DFT results

crystal  symmetry  theory  atomic volume [A^3/atom]  experiment
LaGaO3  #140  SevenNet-0 (machine-learned potential)  12  LaGaO3 (Pnma): volume = 11.78 Å³/atom (diffraction)
Mo2CoS4  #12  MACE-MPA-0 (machine-learned potential)  15  volume = 15.82 Å³/atom (diffraction)